Relaxed structures from a DFT study of Au on Ce's site in CeO2 (Fm-3m)

They can include metastable forms and reference structures, such as a clean host or a free molecule. Learned potentials proposed many of the starting structures, and made any amorphous part.

A periodic cell (AuCe38O78, charge -2, atomic moments summing to 0.9 μB), relaxed in r2SCAN:
117
Lattice="-8.1565 5.4377 8.1565 -8.1565 -8.1565 5.4377 8.1565 5.4377 8.1565" pbc="T T T"
O -1.342 -1.401 1.398
Ce -2.751 0.002 2.79
O -4.07 -4.077 4.067
O -4.088 -1.359 4.095
O -1.373 -1.362 4.087
O -4.081 1.357 4.09
O -1.369 1.359 4.09
O 1.349 1.352 4.133
Ce -5.456 -5.477 5.436
Ce -2.714 -2.733 5.435
Ce -0.004 0.001 5.442
Ce -2.711 2.732 5.444
Ce 2.722 2.708 5.438
Ce -5.441 0.005 5.458
O -6.659 3.954 6.665
O -4.076 -4.081 6.796
O -6.812 -4.034 6.79
O -6.796 -1.359 6.796
O -4.077 -1.359 6.796
O -1.365 -1.359 6.796
O -6.812 1.316 6.8
O -4.076 1.363 6.796
O -1.357 1.364 6.805
O 1.361 1.357 6.822
O -4.013 4.091 6.803
O -1.319 4.074 6.796
O 1.381 4.076 6.798
O 4.086 4.066 6.79
O -6.66 -6.673 6.927
Ce -5.441 -2.724 8.133
Ce -8.097 -5.444 8.153
Ce -8.161 -0.006 8.156
Ce -2.715 0.015 8.156
Ce 0.017 2.718 8.162
Ce -5.456 2.759 8.155
Ce -2.691 5.438 8.155
Ce 2.745 5.438 8.155
O -9.501 -4.073 9.522
O -6.777 -4.089 9.515
O -4.081 -4.076 9.501
O -9.514 -1.369 9.519
O -6.796 -1.386 9.511
O -4.088 -1.359 9.497
O -1.374 -1.357 9.503
O -9.524 1.346 9.512
O -6.806 1.303 9.506
O -4.07 1.359 9.524
O -1.346 1.368 9.509
O 1.379 1.36 9.525
O -4.015 4.087 9.502
O -1.318 4.078 9.518
O 1.381 4.081 9.516
O 4.088 4.074 9.525
O -6.66 3.948 9.637
Ce -2.751 -2.721 10.801
Ce -5.457 5.437 10.834
Ce -8.14 -2.726 10.873
Ce -10.868 -0.007 10.886
Ce -5.434 -0.002 10.863
Ce 0.06 -0.002 10.881
Ce -8.098 2.721 10.866
Ce -2.711 2.727 10.861
Ce 2.722 2.721 10.884
Ce 0.017 5.445 10.874
O -12.17 -1.368 12.247
O -9.475 -1.359 12.229
O -6.775 -1.362 12.232
O -4.068 -1.355 12.222
O -1.341 -1.317 12.193
O -9.502 1.351 12.239
O -6.777 1.359 12.222
O -4.082 1.373 12.236
O -1.367 1.374 12.234
O 1.35 1.417 12.242
O -4.076 4.078 12.229
O -1.357 4.088 12.229
O 1.361 4.105 12.235
O -4.071 6.807 12.235
O -1.344 6.792 12.224
O 1.379 6.809 12.233
O -6.812 4.084 12.277
Au -1.126 -2.719 13.592
Ce -8.14 0.001 13.585
Ce -2.751 0.073 13.59
Ce -5.441 2.741 13.587
Ce -0.004 2.725 13.591
Ce -2.715 5.439 13.577
Ce 0.06 8.164 13.595
O -12.17 -1.372 14.944
O -6.775 -1.357 14.949
O -9.514 1.355 14.942
O -6.796 1.363 14.926
O -1.374 6.788 14.949
O -1.341 9.477 14.911
O -9.475 -1.355 14.952
O -4.069 -1.347 14.958
O -1.341 -1.319 14.992
O -4.087 1.378 14.951
O -1.374 1.37 14.955
O -6.796 4.078 14.951
O -4.078 4.079 14.952
O -1.363 4.079 14.951
O -4.087 6.779 14.951
Ce -10.868 -0.013 16.304
Ce -5.434 0.011 16.309
Ce -8.161 2.719 16.305
Ce -2.715 2.718 16.326
Ce -5.441 5.416 16.316
Ce -2.752 8.084 16.313
O -6.806 1.368 17.614
O -6.812 4.073 17.627
O -9.525 1.361 17.658
O -4.071 1.35 17.669
O -4.076 4.079 17.673
O -4.082 6.785 17.669
Ce -5.455 2.719 19.07
O -6.658 4.209 20.266

A periodic cell (AuCe38O78, atomic moments summing to 0.9 μB), relaxed in r2SCAN:
117
Lattice="-8.1565 5.4377 8.1565 -8.1565 -8.1565 5.4377 8.1565 5.4377 8.1565" pbc="T T T"
Au 0 0 0
O -1.617 -1.619 1.587
Ce -2.722 -0.061 2.731
O -1.374 1.369 4.031
O 1.356 1.363 4.05
O -4.077 -4.074 4.074
O -4.078 -1.366 4.088
O -4.096 1.357 4.093
O -1.343 -1.35 4.177
Ce -5.407 -5.401 5.403
Ce -5.441 0.026 5.438
Ce -0.003 0 5.435
Ce -2.73 2.714 5.428
Ce 2.721 2.726 5.436
Ce -2.718 -2.716 5.462
O -9.361 -7.059 6.727
O -6.735 -6.725 6.739
O -4.063 -4.063 6.807
O -6.79 -4.034 6.808
O -6.799 -1.308 6.797
O -4.079 -1.348 6.803
O -4.097 1.372 6.812
O -1.371 1.358 6.773
O 1.348 1.361 6.783
O -6.802 1.47 6.796
O -4.154 4.07 6.787
O -1.393 4.078 6.796
O 1.341 4.076 6.798
O 4.052 4.074 6.788
O -1.357 -1.358 6.855
Ce -8.13 -5.456 8.144
Ce -5.431 -2.703 8.162
Ce -8.162 -0.002 8.159
Ce -2.725 0.006 8.17
Ce -0.017 2.721 8.15
Ce -5.478 2.762 8.154
Ce 2.72 5.434 8.156
O -7.056 4.233 9.438
O -9.499 -4.094 9.513
O -6.784 -4.074 9.515
O -4.064 -4.077 9.519
O -9.515 -1.405 9.512
O -4.087 -1.358 9.525
O -6.8 -1.33 9.517
O -9.493 1.254 9.504
O -6.779 1.431 9.525
O -4.08 1.37 9.516
O -1.357 1.375 9.501
O 1.369 1.361 9.503
O -4.19 4.075 9.517
O -1.42 4.081 9.517
O 1.296 4.082 9.513
O 3.969 4.094 9.503
O -1.379 -1.351 9.579
Ce -8.153 -2.724 10.87
Ce -2.698 -2.745 10.894
Ce -10.858 -0.017 10.875
Ce -5.424 0.016 10.873
Ce 0.056 0.006 10.863
Ce -8.212 2.713 10.887
Ce -2.732 2.703 10.877
Ce 2.701 2.736 10.875
Ce -0.003 5.443 10.88
Ce -5.459 5.464 10.857
O -12.126 -1.375 12.248
O -9.453 -1.363 12.238
O -6.736 -1.362 12.233
O -3.967 -1.357 12.234
O -6.799 1.344 12.25
O -4.077 1.349 12.234
O -1.377 1.288 12.225
O -9.526 1.357 12.247
O 1.337 1.465 12.246
O -1.357 4.049 12.234
O -6.778 4.07 12.172
O -4.069 4.077 12.226
O 1.358 4.124 12.238
O -4.092 6.796 12.231
O -1.373 6.793 12.235
O 1.342 6.813 12.238
O -1.1 -1.514 12.312
Ce -10.877 -2.715 13.595
Ce -8.139 -0.003 13.6
Ce -2.679 -0.043 13.596
Ce -5.432 2.713 13.581
Ce 0.005 2.721 13.592
Ce -2.725 5.422 13.588
Ce -0.027 8.175 13.607
O -4.06 1.347 14.938
O -6.799 4.077 14.895
O -4.078 4.067 14.947
O -4.093 6.782 14.944
O -1.366 6.753 14.943
O -12.209 -1.356 14.962
O -9.498 -1.357 14.953
O -6.763 -1.359 14.955
O -4.003 -1.351 14.964
O -1.354 1.248 14.955
O -9.505 1.357 14.967
O -6.786 1.361 14.977
O -1.358 4.027 14.954
O -1.422 9.444 15.011
O 1.204 9.778 15.024
Ce -10.877 -0.007 16.314
Ce -5.427 0.005 16.322
Ce -8.154 2.719 16.315
Ce -2.715 2.693 16.312
Ce -5.439 5.435 16.289
Ce -2.749 8.12 16.347
O -6.813 4.069 17.574
O -9.512 1.356 17.701
O -6.783 1.35 17.719
O -4.06 1.361 17.657
O -4.078 4.085 17.662
O -4.079 6.792 17.677
Ce -5.434 2.78 19.019
O -6.54 4.338 20.163

A periodic cell (AuCe38O78, charge -3), relaxed in r2SCAN:
117
Lattice="-8.1565 5.4377 8.1565 -8.1565 -8.1565 5.4377 8.1565 5.4377 8.1565" pbc="T T T"
O -1.399 -1.473 1.466
Ce -2.731 0.001 2.767
O -4.072 -4.08 4.069
O -4.085 -1.362 4.092
O -1.365 -1.359 4.114
O -1.365 1.348 4.126
O 1.353 1.349 4.135
O -4.079 1.359 4.087
Ce -5.466 -5.478 5.437
Ce -2.716 -2.729 5.432
Ce -0.003 -0.001 5.447
Ce -2.716 2.725 5.446
Ce 2.724 2.71 5.44
Ce -5.438 0.007 5.454
O -6.67 3.963 6.674
O -4.076 -4.079 6.8
O -6.807 -4.035 6.793
O -6.791 -1.36 6.797
O -4.077 -1.36 6.797
O -1.367 -1.359 6.797
O -6.807 1.316 6.799
O -4.076 1.36 6.794
O -1.358 1.364 6.823
O 1.362 1.358 6.826
O -4.021 4.088 6.807
O -1.328 4.074 6.799
O 1.367 4.073 6.8
O 4.064 4.072 6.797
O -6.67 -6.682 6.92
Ce -5.438 -2.727 8.14
Ce -8.114 -5.445 8.157
Ce -8.16 -0.009 8.156
Ce -2.716 0.01 8.162
Ce 0.012 2.719 8.166
Ce -5.466 2.759 8.157
Ce -2.701 5.438 8.156
Ce 2.74 5.438 8.156
Au 7.105 5.438 8.156
O -9.51 -4.082 9.526
O -6.777 -4.085 9.523
O -4.079 -4.079 9.505
O -9.515 -1.386 9.521
O -6.794 -1.389 9.514
O -4.085 -1.356 9.502
O -1.366 -1.36 9.479
O -9.519 1.311 9.504
O -6.803 1.302 9.506
O -4.073 1.361 9.524
O -1.353 1.37 9.519
O 1.38 1.367 9.521
O -4.022 4.089 9.505
O -1.328 4.08 9.52
O 1.366 4.082 9.521
O 4.065 4.078 9.521
O -6.671 3.955 9.63
Ce -2.731 -2.719 10.826
Ce -5.467 5.438 10.834
Ce -8.145 -2.729 10.875
Ce -10.872 -0.009 10.881
Ce -5.432 -0.003 10.866
Ce 0.042 0 10.882
Ce -8.115 2.718 10.867
Ce -2.715 2.728 10.869
Ce 2.725 2.722 10.884
Ce 0.012 5.447 10.875
O -1.398 -1.246 12.128
O -12.178 -1.371 12.246
O -9.484 -1.361 12.229
O -6.79 -1.363 12.23
O -4.091 -1.36 12.229
O -9.51 1.349 12.232
O -6.776 1.352 12.228
O -4.079 1.369 12.234
O -1.362 1.408 12.245
O 1.354 1.417 12.245
O -4.075 4.075 12.233
O -1.358 4.105 12.23
O 1.362 4.107 12.235
O -4.074 6.806 12.234
O -1.353 6.8 12.224
O 1.379 6.803 12.227
O -6.806 4.081 12.278
Ce -8.144 0 13.584
Ce -2.731 0.049 13.593
Ce -5.438 2.735 13.586
Ce -0.003 2.728 13.595
Ce -2.716 5.443 13.583
Ce 0.042 8.164 13.594
O -1.397 9.411 14.84
O -12.178 -1.37 14.942
O -6.789 -1.354 14.95
O -9.514 1.354 14.927
O -6.794 1.361 14.924
O -4.084 6.783 14.95
O -9.484 -1.355 14.952
O -4.091 -1.353 14.954
O -4.084 1.373 14.955
O -1.367 1.396 14.953
O -6.791 4.078 14.953
O -4.077 4.078 14.953
O -1.365 4.078 14.953
O -1.366 6.762 14.955
O -1.397 -1.254 15.066
Ce -10.872 -0.006 16.304
Ce -5.432 0.009 16.31
Ce -8.16 2.72 16.303
Ce -2.716 2.714 16.323
Ce -5.438 5.421 16.32
Ce -2.731 8.108 16.313
O -9.521 1.371 17.625
O -6.803 1.369 17.615
O -6.807 4.075 17.629
O -4.073 1.351 17.673
O -4.075 4.081 17.672
O -4.079 6.788 17.672
Ce -5.466 2.718 19.072
O -6.67 4.202 20.275

A periodic cell (AuCe38O78, charge -3), relaxed in r2SCAN:
117
Lattice="-8.1565 5.4377 8.1565 -8.1565 -8.1565 5.4377 8.1565 5.4377 8.1565" pbc="T T T"
O -1.451 -1.475 1.468
Ce -2.682 -0.005 2.683
O -4.079 -4.08 4.083
O -4.081 -1.366 4.085
O -1.353 -1.363 4.124
O -1.352 1.347 4.139
O 1.366 1.348 4.121
O -4.081 1.367 4.083
Ce -5.435 -5.408 5.433
Ce -2.719 -2.707 5.435
Ce -5.439 0.008 5.434
Ce -2.727 2.709 5.446
Ce 2.718 2.721 5.449
Ce 0.004 -0.004 5.454
O -6.788 3.99 6.706
O -6.79 -4.054 6.806
O -4.073 -4.067 6.805
O -6.789 -1.361 6.801
O -4.079 -1.361 6.802
O -1.368 -1.361 6.803
O -6.788 1.331 6.798
O -4.072 1.346 6.8
O -1.362 1.359 6.831
O 1.362 1.364 6.827
O -4.078 4.067 6.798
O -1.369 4.07 6.804
O 1.328 4.072 6.804
O 4.02 4.088 6.813
O -6.786 -6.712 6.899
Ce -8.193 -5.451 8.16
Ce -5.44 -2.731 8.17
Ce -8.153 -0.016 8.16
Ce -2.72 -0.015 8.168
Ce -5.436 2.686 8.171
Ce -0.007 2.719 8.17
Au -7.231 5.437 8.161
Ce -2.731 5.436 8.161
Ce 2.709 5.436 8.161
O -9.533 -4.09 9.526
O -6.8 -4.09 9.532
O -4.081 -4.089 9.52
O -9.521 -1.393 9.522
O -6.797 -1.406 9.525
O -4.082 -1.356 9.52
O -1.354 -1.359 9.479
O -9.512 1.301 9.512
O -6.803 1.266 9.499
O -4.082 1.356 9.523
O -1.38 1.37 9.524
O 1.357 1.367 9.525
O -4.028 4.088 9.516
O -1.344 4.08 9.526
O 1.344 4.077 9.526
O 4.042 4.087 9.512
O -6.644 3.851 9.733
Ce -8.162 -2.734 10.879
Ce -2.681 -2.717 10.92
Ce -10.877 -0.007 10.872
Ce -5.438 -0.013 10.882
Ce -0.027 0.005 10.882
Ce -8.184 2.71 10.878
Ce -2.721 2.722 10.887
Ce 2.72 2.728 10.879
Ce -5.436 5.426 10.91
Ce -0.005 5.448 10.881
O -1.449 -1.249 12.136
O -12.183 -1.373 12.244
O -9.501 -1.365 12.234
O -6.813 -1.362 12.235
O -4.114 -1.371 12.247
O -9.535 1.346 12.236
O -6.799 1.348 12.235
O -4.08 1.356 12.231
O -1.353 1.415 12.245
O -4.077 4.072 12.245
O -1.364 4.108 12.24
O 1.36 4.121 12.234
O -4.077 6.794 12.247
O -1.377 6.805 12.234
O 1.356 6.805 12.229
O 1.357 1.45 12.264
O -6.801 4.088 12.309
Ce -8.164 -0.003 13.59
Ce -2.682 -0.041 13.596
Ce -5.44 2.711 13.594
Ce 0.003 2.731 13.6
Ce -2.719 5.446 13.611
Ce -0.037 8.166 13.601
O -1.493 9.395 14.83
O -4.135 -1.372 14.947
O -9.52 1.356 14.928
O -6.795 1.352 14.934
O -12.232 -1.352 14.961
O -9.524 -1.355 14.957
O -6.827 -1.357 14.956
O -4.077 1.357 14.962
O -1.348 1.402 14.956
O -6.787 4.076 14.958
O -4.078 4.077 14.958
O -1.368 4.076 14.958
O -4.076 6.796 14.954
O -1.346 6.751 14.961
O -1.492 -1.242 15.085
Ce -10.883 0.006 16.314
Ce -5.438 -0.005 16.311
Ce -8.153 2.719 16.306
Ce -2.719 2.707 16.305
Ce -5.44 5.442 16.323
Ce -2.683 8.194 16.321
O -9.508 1.369 17.62
O -6.79 1.366 17.639
O -6.802 4.064 17.607
O -4.076 1.359 17.67
O -4.077 4.08 17.669
O -4.082 6.797 17.687
Ce -5.437 2.727 19.007
O -6.642 4.302 20.182

A periodic cell (AuCe19O40, charge +1), relaxed in HSE06:
60
Lattice="-2.7188 5.4377 8.1565 8.1565 5.4377 2.7188 -8.1565 5.4377 -2.7188" pbc="T T T"
O -6.903 6.706 -1.698
O -4.221 4.058 -1.329
O -4.153 6.79 -1.306
Au 0.001 0.001 0.001
Ce -2.709 2.684 0.018
Ce -5.453 5.424 -0.008
Ce 0.001 5.438 0.001
Ce -2.752 8.119 0.072
O -6.782 6.803 1.249
O 1.015 9.605 1.243
O -1.333 6.594 1.304
O -4.206 9.525 1.324
O -1.353 3.88 1.387
O 1.397 4.049 1.394
O -4.049 4.074 1.393
O -4.083 6.783 1.423
O 1.433 6.836 1.352
O -1.681 9.148 1.677
Ce 0.004 2.707 2.724
Ce -2.729 5.408 2.746
Ce 2.722 5.412 2.717
Ce -0.058 8.133 2.719
Ce -5.464 8.168 2.727
Ce -2.736 10.803 2.741
O 6.884 6.42 3.984
O -1.4 6.778 3.965
O 1.399 9.511 3.995
O -1.346 12.249 4.034
O -1.371 4.065 4.124
O 1.317 4.074 4.077
O 1.379 6.792 4.091
O 4.129 6.809 4.072
O -6.846 9.506 4.085
O -4.096 9.522 4.067
O -4.034 12.241 4.081
O -4.115 6.803 4.163
O -1.317 9.537 4.194
O -9.601 9.895 4.175
Ce 0.019 5.511 5.417
Ce 2.747 8.147 5.43
Ce -2.66 8.182 5.439
Ce -5.438 10.902 5.441
Ce 0.012 10.907 5.412
Ce -2.721 13.607 5.434
O -1.036 7.166 6.481
O 1.366 9.532 6.735
O 1.489 6.79 6.834
O -4.151 9.479 6.806
O 1.332 12.241 6.765
O -4.114 12.265 6.764
O -1.364 12.434 6.771
O -3.731 6.71 6.915
O 4.065 9.511 6.909
O -1.384 9.72 6.854
Ce 0.035 8.196 8.086
Ce -0.008 13.631 8.139
Ce 2.736 10.892 8.167
O 1.437 9.524 9.464
O 1.504 12.256 9.487
O 4.186 9.609 9.856

A periodic cell (AuCe19O40, net moment 1 μB), relaxed in HSE06 with forces of up to 0.14 eV/Å left:
60
Lattice="-2.7188 5.4377 8.1565 8.1565 5.4377 2.7188 -8.1565 5.4377 -2.7188" pbc="T T T"
O -6.724 6.893 -1.41
O -4.203 4.067 -1.346
O -4.064 6.784 -1.336
Ce -2.692 2.667 0.012
Ce 0.002 5.438 0
Ce -5.462 5.455 -0.01
Ce -2.753 8.105 0.034
Au -0.001 10.874 0.001
O -1.337 6.624 1.313
O -6.795 6.799 1.345
O -4.182 9.525 1.335
O 1.08 9.685 1.285
O -1.362 3.904 1.389
O -4.052 4.062 1.363
O 1.355 4.149 1.385
O -4.091 6.78 1.398
O 1.416 6.896 1.357
O -1.637 9.193 1.61
Ce 0.027 2.701 2.717
Ce -2.723 5.403 2.725
Ce 2.722 5.426 2.722
Ce -5.457 8.162 2.726
Ce -0.048 8.155 2.721
Ce -2.714 10.812 2.73
O 6.944 6.488 4.005
O -1.389 6.785 3.987
O 1.393 9.514 4.016
O -1.349 12.243 4.035
O -1.368 4.072 4.122
O 1.327 4.072 4.072
O -4.109 6.801 4.143
O 1.378 6.789 4.096
O 4.142 6.802 4.083
O -6.859 9.513 4.074
O -4.094 9.525 4.062
O -4.043 12.243 4.086
O -1.329 9.53 4.17
O -9.66 9.826 4.153
Ce -0.003 5.504 5.428
Ce -2.668 8.16 5.438
Ce 2.741 8.153 5.432
Ce -5.438 10.889 5.436
Ce 0.006 10.911 5.433
Ce -2.744 13.613 5.44
O -1.081 7.122 6.549
O 1.465 6.79 6.823
O -4.133 9.419 6.8
O 1.374 9.535 6.76
O 4.078 9.516 6.814
O -1.379 9.691 6.844
O -4.072 12.166 6.773
O 1.335 12.253 6.794
O -1.354 12.412 6.768
O -3.796 6.629 6.873
Ce 0.035 8.21 8.123
Ce -0.025 13.648 8.146
Ce 2.744 10.86 8.168
O 1.346 9.53 9.493
O 1.487 12.248 9.504
O 4.006 9.421 9.566

A periodic cell (AuCe19O40, charge -1), relaxed in HSE06 with forces of up to 0.13 eV/Å left:
60
Lattice="-2.7188 5.4377 8.1565 8.1565 5.4377 2.7188 -8.1565 5.4377 -2.7188" pbc="T T T"
O -6.669 6.933 -1.22
Ce -2.778 2.807 -0.008
Ce -5.509 5.439 -0.026
Ce -2.777 8.069 -0.008
O -4.098 4.078 1.348
O -1.391 4.084 1.34
O -4.098 6.799 1.348
O -1.39 6.794 1.34
O 1.334 4.112 1.358
O 4.067 4.069 1.363
O -6.821 6.796 1.414
O 1.335 6.763 1.357
O 4.068 6.808 1.363
O -4.08 9.51 1.373
O -1.358 9.491 1.386
O 1.489 9.38 1.499
Ce 0.064 2.725 2.712
Ce -2.719 5.439 2.722
Ce 2.731 5.437 2.71
Au 6.986 5.437 2.719
Ce -5.441 8.164 2.727
Ce 0.065 8.15 2.711
Ce -2.764 10.876 2.792
O -9.367 9.39 3.94
O -1.37 4.093 4.029
O -1.369 6.785 4.029
O 1.372 4.073 4.074
O -4.1 6.799 4.073
O 1.373 6.802 4.073
O 4.077 6.802 4.091
O 6.798 6.826 4.101
O -6.733 9.522 4.09
O -4.044 9.525 4.077
O -1.361 9.512 4.086
O 1.335 9.518 4.133
O -4.045 12.227 4.076
O -1.359 12.239 4.086
Ce -2.64 8.137 5.443
Ce 2.716 8.15 5.445
Ce -5.419 10.876 5.439
Ce -0.016 10.876 5.442
Ce -2.639 13.615 5.443
Ce -0.017 5.437 5.47
O -1.21 6.924 6.658
O -4.079 6.817 6.768
O 1.423 6.792 6.809
O -6.763 9.539 6.795
O -4.078 9.51 6.791
O -1.378 9.541 6.803
O 1.348 9.521 6.806
O 4.056 9.515 6.791
O -6.762 12.213 6.795
O -4.079 12.241 6.791
O -1.378 12.211 6.802
O 1.348 12.229 6.807
Ce 2.653 10.875 8.078
Ce -0.041 8.118 8.16
Ce -2.731 10.876 8.15
Ce -0.04 13.633 8.159
O 4.077 9.496 9.487

A periodic cell (AuCe19O40, charge -2, net moment 1 μB), relaxed in HSE06:
60
Lattice="-2.7188 5.4377 8.1565 8.1565 5.4377 2.7188 -8.1565 5.4377 -2.7188" pbc="T T T"
O -6.667 6.927 -1.22
Ce -2.762 2.781 -0.012
Ce -5.494 5.44 -0.035
Ce -0.013 5.44 0
Ce -2.762 8.099 -0.012
O -4.098 4.07 1.33
O -1.392 4.103 1.329
O -4.098 6.809 1.331
O -1.391 6.78 1.329
O 1.327 4.109 1.367
O 4.043 4.077 1.373
O -6.814 6.793 1.416
O 1.327 6.77 1.368
O 4.043 6.803 1.373
O -4.105 9.519 1.368
O -1.413 9.415 1.473
O 1.49 9.389 1.5
Ce 0.038 2.722 2.717
Ce -2.725 5.44 2.701
Ce 2.715 5.44 2.716
Au 7.074 5.44 2.719
Ce -5.444 8.165 2.72
Ce 0.037 8.158 2.717
Ce -2.748 10.878 2.776
O -9.371 9.394 3.94
O -1.382 4.09 4.024
O -4.103 6.791 4.029
O -1.382 6.79 4.024
O 1.358 4.072 4.084
O 1.358 6.808 4.084
O 4.051 6.797 4.087
O -6.737 9.525 4.086
O -4.049 9.522 4.07
O -1.353 9.528 4.122
O 1.342 9.525 4.136
O -4.048 12.234 4.07
O -1.352 12.226 4.122
O 6.743 6.906 4.19
Ce -2.664 8.145 5.443
Ce 2.713 8.153 5.439
Ce -5.415 10.877 5.433
Ce -2.664 13.611 5.443
Ce -0.03 5.439 5.469
Ce -0.013 10.878 5.46
O -4.133 6.897 6.679
O -1.215 6.924 6.659
O 4.054 9.527 6.749
O 1.419 6.793 6.805
O -6.754 9.534 6.781
O -4.075 9.533 6.794
O -1.372 9.541 6.822
O 1.352 9.521 6.816
O -6.754 12.222 6.781
O -4.076 12.222 6.795
O -1.373 12.214 6.822
O 1.351 12.234 6.817
Ce 2.669 10.878 8.1
Ce -0.044 8.118 8.165
Ce -0.044 13.637 8.164
O 4.023 9.42 9.398

A periodic cell (AuCe19O40, charge -3), relaxed in HSE06 with forces of up to 0.11 eV/Å left:
60
Lattice="-2.7188 5.4377 8.1565 8.1565 5.4377 2.7188 -8.1565 5.4377 -2.7188" pbc="T T T"
Au -8.134 5.424 -2.711
O -6.645 6.917 -1.216
Ce -2.698 2.689 -0.008
Ce -5.432 5.428 -0.011
Ce 0.012 5.428 0.004
Ce -2.699 8.165 -0.008
O -4.072 4.06 1.338
O -1.356 4.089 1.327
O -4.073 6.797 1.338
O -1.355 6.766 1.33
O 1.338 4.097 1.372
O 4.033 4.076 1.386
O -6.786 6.775 1.421
O 1.34 6.773 1.373
O 4.036 6.776 1.386
O -4.125 9.517 1.362
O -1.488 9.384 1.5
O 1.501 9.394 1.493
Ce 0 2.692 2.714
Ce -2.711 5.428 2.693
Ce 2.702 5.429 2.726
Ce -5.426 8.147 2.723
Ce 0.001 8.166 2.714
Ce -2.693 10.866 2.715
O -9.364 9.379 3.939
O -1.373 4.08 4.021
O -4.067 6.777 4.027
O -1.372 6.779 4.026
O 1.344 4.058 4.09
O 1.345 6.794 4.089
O 4.034 6.778 4.08
O -6.727 9.519 4.083
O -4.039 9.497 4.074
O -1.322 9.517 4.138
O 1.372 9.514 4.134
O -4.041 12.233 4.074
O -1.323 12.217 4.141
O 6.671 6.91 4.22
Ce -0.003 5.429 5.448
Ce 2.731 8.147 5.44
Ce -5.397 10.866 5.438
Ce -2.696 13.602 5.449
Ce -2.696 8.127 5.45
Ce 0.016 10.866 5.47
O -4.199 6.905 6.668
O -1.212 6.906 6.665
O 4.09 9.516 6.745
O 1.427 6.78 6.801
O -6.732 9.514 6.778
O -4.035 9.525 6.79
O -1.34 9.524 6.834
O 1.378 9.499 6.825
O -6.727 12.214 6.776
O -4.032 12.203 6.792
O -1.338 12.2 6.835
O 1.377 12.236 6.827
Ce 0.004 8.129 8.171
Ce 2.738 10.866 8.176
Ce 0.004 13.603 8.172
O 3.953 9.383 9.382

A periodic cell (AuCe19O40, charge -2, net moment 1 μB), relaxed in HSE06:
60
Lattice="-2.7188 5.4377 8.1565 8.1565 5.4377 2.7188 -8.1565 5.4377 -2.7188" pbc="T T T"
O -4.131 4.075 -1.362
O -6.645 6.995 -1.22
Ce -2.697 2.679 0.033
Ce 0.011 5.43 0.003
Ce -5.455 5.466 -0.03
Ce -2.71 8.149 0
O -4.06 4.061 1.349
O -1.352 4.098 1.323
O -1.34 6.773 1.333
O 1.261 9.65 1.25
O 4.042 4.081 1.372
O 1.342 4.177 1.373
O -6.786 6.779 1.413
O -4.076 6.791 1.373
O 1.392 6.895 1.379
O -4.14 9.516 1.354
O -1.515 9.401 1.481
Ce 0.001 2.719 2.722
Ce -2.712 5.417 2.702
Ce 2.71 5.449 2.723
Ce -5.425 8.149 2.734
Ce -0.03 8.189 2.692
Ce -2.708 10.86 2.732
O -9.363 9.376 3.898
O -1.373 4.083 4.004
O -1.38 6.79 4.029
O 1.385 9.51 4.022
O 1.347 4.067 4.095
O -4.081 6.786 4.133
O 1.339 6.796 4.086
O 4.031 6.781 4.073
O -6.723 9.517 4.089
O -4.038 9.498 4.075
O -1.319 9.509 4.136
O -4.046 12.228 4.069
O -1.323 12.216 4.156
O 6.669 6.915 4.261
Ce 0.011 5.437 5.432
Ce 2.728 8.148 5.426
Ce -5.408 10.851 5.44
Ce -2.697 13.575 5.439
Ce -2.67 8.109 5.471
Ce 0.016 10.877 5.459
O -1.182 6.893 6.684
O 1.439 6.782 6.806
O -4.09 9.409 6.783
O -1.358 9.519 6.83
O 1.38 9.508 6.786
O 4.09 9.516 6.752
O -4.039 12.124 6.79
O -6.736 12.216 6.79
O -1.343 12.193 6.838
O 1.362 12.24 6.814
O -3.968 6.656 6.903
Ce -0.003 13.62 8.127
Au -2.712 5.437 8.152
Ce 0.015 8.15 8.162
Ce 2.757 10.831 8.188
O 3.952 9.305 9.383
O 1.43 12.221 9.522

A periodic cell (AuCe19O40, charge +1), relaxed in DD-RSH-CAM with forces of up to 0.10 eV/Å left:
60
Lattice="-2.7188 5.4377 8.1565 8.1565 5.4377 2.7188 -8.1565 5.4377 -2.7188" pbc="T T T"
Au -8.154 5.439 -2.717
O -6.906 6.711 -1.69
O -4.208 4.055 -1.328
O -4.158 6.787 -1.318
Ce -2.709 2.687 0.021
Ce -5.447 5.428 -0.005
Ce 0.001 5.439 0.001
Ce -2.751 8.12 0.072
O 1.022 9.61 1.247
O -1.342 6.599 1.308
O -6.789 6.795 1.257
O -4.204 9.527 1.325
O -1.35 3.885 1.389
O -4.054 4.073 1.377
O 1.4 4.057 1.391
O -4.089 6.779 1.414
O 1.419 6.84 1.351
O -1.685 9.149 1.679
Ce 0.005 2.714 2.731
Ce -2.725 5.42 2.74
Ce 2.722 5.414 2.723
Ce -0.062 8.133 2.722
Ce -5.46 8.168 2.724
Ce -2.735 10.802 2.736
O 6.882 6.425 3.979
O -1.394 6.775 3.966
O 1.392 9.508 4
O -1.351 12.253 4.035
O -1.366 4.062 4.122
O 1.319 4.064 4.062
O 1.39 6.785 4.1
O 4.132 6.815 4.084
O -6.849 9.5 4.075
O -4.106 9.529 4.058
O -4.036 12.251 4.096
O -4.109 6.806 4.158
O -1.323 9.539 4.191
O -9.599 9.889 4.178
Ce 0.017 5.513 5.422
Ce 2.742 8.147 5.433
Ce -2.654 8.181 5.437
Ce -5.439 10.901 5.436
Ce 0.008 10.895 5.417
Ce -2.721 13.6 5.426
O -1.032 7.166 6.479
O 1.372 9.535 6.744
O 1.488 6.788 6.833
O -4.136 9.475 6.807
O -1.375 9.716 6.85
O 1.337 12.242 6.781
O -4.117 12.258 6.767
O -1.367 12.429 6.769
O -3.739 6.704 6.911
O 4.072 9.52 6.901
Ce 0.034 8.194 8.086
Ce -0.008 13.628 8.138
Ce 2.729 10.886 8.162
O 1.441 9.527 9.476
O 1.491 12.259 9.486
O 4.19 9.604 9.848
